First-principles data

[LDA] InGa6Sb7 (space group #44), -0.75% uniaxial strain along [010]: calculated band gap = 0.00 eV
[PBE] Ti4NbN5 (space group C2/m): shortest bond length from Nb to its first coordination sphere = 2.176 Å, largest Nb–ligand distance in the first coordination shell = 2.188 Å
[PBE] KLiTa2O6 (space group #25), +1.6% uniaxial strain along [010]: length of lattice vector a = 3.999 Å, b = 8.130 Å, c = 4.015 Å, D_calc = 6.409 g cm⁻³, mean nearest-neighbour (NN) spacing = 2.043 Å, shortest bond length from Ta to its first coordination sphere = 1.889 Å
[r2SCAN+D3(BJ)-ATM] La2YAl3O9 (space group #164), +1.6% uniaxial strain along [11-20], other dimensions held: effective mass of electrons = 0.53 m_e
[PBE] ZrTi3O8 (space group P-4m2), at 12 GPa (remark: doubtful): harmonic mean of the directional hole effective masses = 1.725 m_e
[HSE06@PBE] SnGeBi4Te8, ultrathin sheet, +0.75% uniaxial strain in its plane, at right angles to a shortest lattice vector: electron affinity = 4.22 eV
[LDA] rutile SnO2 (space group P42/mnm), +2% uniaxial strain along [001], other dimensions held: E(ε) − E(0) = 5.846 meV per atom, uniaxial tensile stress (negative in compression) = 7.526 GPa
[PBEsol] matlockite-type SrFCl (space group P4/nmm), +3% uniaxial strain along [100]: static dielectric constant ε0 = 9.2; vs experimental value: unstrained SrFCl (P4/nmm): static permittivity = 7 (along c)
[PBEsol] HfTi2SiO8 (space group Pmmm), at 5 GPa: effective mass of electrons = 0.93 m_e
[HSE06@PBE] HfSn3O8 (space group P-4m2), at 16 GPa: calculated band gap = 3.09 eV
[HSE06@PBE] ZnSiN2 (space group #156), -0.5% uniaxial strain along [0001]: calculated direct band gap = 2.246 eV
[PBEsol] AlCu (space group #187), on the lattice of TiCu: mean nearest-neighbour (NN) spacing = 2.655 Å, mean Al-site bond distance (CN = 12) = 2.694 Å